Calculated properties

crystal & symmetry & case & experimental value & method & remark & result \\
\hline
MoB-type tungsten monoboride & - & under biaxial strain of -2% in the (001) plane & unstrained WB (I41/amd): volume 10.27 Å³/atom (diffraction) & DFT (LDA) & - & volume 9.9 Å³ per atom \\
ordered Zr0.5Ti0.5N & P4/mmm & - & - & DFT-PBE & - & volume 11.0 Å³ per atom \\
Mo2NbN3 & P-6 & uniaxially strained by +0.75% along [0001] & - & DFT (r2SCAN) & - & mean transverse strain -0.214 % \\
LaFe4P12 & Im-3 & uniaxially strained by -1.6% along [111] & - & PW91 & - & density of states within about 0.4 eV of the Fermi level 0.305 states/eV per atom \\
MnCoP & Pnma & - & - & optB86b-vdW & - & density of states within about 0.4 eV of the Fermi level 0.623 states/eV per atom; spin polarisation near the Fermi level -12.87 %; largest spin moment on one atom 2.376 μB \\
lutetium nickelate (LuNiO3) & Pnma & - & - & PBE+U & - & lattice constant a 5.617 Å; lattice constant b 7.311 Å; lattice constant c 5.118 Å \\
TmHg & Pm-3m & - & - & DFT-PBEsol & - & calculated band gap 0.00 eV \\
gold dioxide (AuO2) & Fmmm & under biaxial strain of -3% in the (001) plane & - & DFT (LDA) & - & volume 13.6 Å³ per atom \\
Lu2Co12P7 & P-6 & - & - & DFT-PBE & - & formation energy -0.82 eV per atom \\
Sr2ZrSnO6 & I4/m & -2.4% biaxial strain in the (100) plane & - & DFT-PBEsol & - & mean in-plane stress, positive in tension -8.311 GPa \\
olivine-type lithium iron arsenate & - & - & - & DFT-PBEsol & not the ground state & largest spin moment on one atom 3.585 μB \\
Rb2NaAgTi2O6 & C2 & under +6.75% shear between [001] and [010] & - & HSE03 & - & calculated smallest direct gap 3.785 eV \\
ScZnInO4 & R3m & uniaxially strained by -1.6% along [11-20] & - & DFT-PBEsol & - & lattice constant c 26.46 Å; density 5.495 g/cm³; mean distance to the nearest neighbour 2.021 Å; shortest distance from In to its first shell of neighbours 2.193 Å; longest distance from In to its first shell of neighbours 2.250 Å; mean transverse strain 0.597 % \\
Ba3SrTa2O9 & P-3m1 & - & - & DFT-PBEsol & doubtful & hole mass (harmonic mean over directions) 1.520 m_e \\
ordered ZnS0.5Se0.5 & P3m1 & - & - & DFT-PBE & - & volume 21.8 Å³ per atom \\
Zn5HgSe6 & P3m1 & - & - & Stillinger-Weber (force field) & - & volume 23.6 Å³ per atom \\
ordered Sn0.5Ge0.5O & Cmc2_1 & pressurized to 1 GPa & - & hybrid DFT (HSE06) & - & calculated smallest direct gap 2.823 eV \\
titanium (Ti) & Im-3m & pressurized to 1.5 GPa & - & DFT-PBE & - & density of states within about 0.2 eV of the Fermi level 2.257 states/eV per atom; mean Fermi velocity 3.011 10⁵ m/s \\
B2NP & Cmm2 & - & - & PBE+D3(BJ) & - & lattice constant a 2.824 Å; lattice constant b 7.081 Å; lattice constant c 5.030 Å; density 2.199 g/cm³; mean distance to the nearest neighbour 1.559 Å \\
AlB5N6 & Amm2 & pressurized to 1 GPa & - & GFN1-xTB (tight binding) & doubtful & mean electron effective mass 1.26 electron masses \\
SbTaBr8 & P2/m & - & - & PBE+D3(BJ) & doubtful & hole mass (harmonic mean over directions) 0.860 m_e \\
ordered WSe1.5S0.5 & - & nanosheet, +4.8% in-plane biaxial strain & - & DFT-PBE & - & mean distance to the nearest neighbour 2.518 Å; height between the outermost atoms 3.308 Å; shortest distance from W to its first shell of neighbours 2.450 Å; longest distance from W to its first shell of neighbours 2.598 Å \\
BiMn2InO6 & R3 & - & - & CHGNet 0.3.0 (machine-learned potential) & - & bulk modulus 96 GPa \\
Li2Ga2SeTe3 & Fmm2 & - & - & MACE-MPA-0 (machine-learned potential) & - & volume 26.6 Å³ per atom \\
magnesium tin nitride (MgSnN2) & R3m & - & - & DFT (LDA) & - & volume 13.7 Å³ per atom \\
ordered W0.5Mo0.5Te2 & - & nanosheet, +0.8% in-plane biaxial strain & - & HSE06@PBE & - & calculated band gap 1.61 eV \\
ordered Sn0.25Si0.75O2 & P3m1 & - & - & BLYP & - & calculated band gap 3.17 eV \\
PtPd2NiSi4 & P4mm & under biaxial strain of -1.2% in the (001) plane & - & DFT-PBEsol & - & strain normal to the (001) plane 0.916 % \\
LiTi3Se6 & P-3m1 & +2.4% biaxial strain in the (0001) plane & - & PBE+D3(BJ) & - & strain normal to the (0001) plane -1.199 % \\
Ta2Nb4C3 & C2/m & C2/m order with 39% unlike pairs & - & SevenNet-0 (machine-learned potential) & - & energy relative to the C2/m order with 50% unlike pairs 1.715 meV/atom \\
ordered PtSi0.5Ge0.5 & Pmc2_1 & uniaxially strained by +1.5% along [100] & - & DFT-PBE & - & longest distance from Si to its first shell of neighbours 3.008 Å; mean transverse strain -0.537 % \\
Pb2TiRuO6 & I4/m & uniaxial strain ∥ [001]: +1.6%, transverse dimensions constant & - & hybrid DFT (HSE06) & - & calculated band gap 0.00 eV \\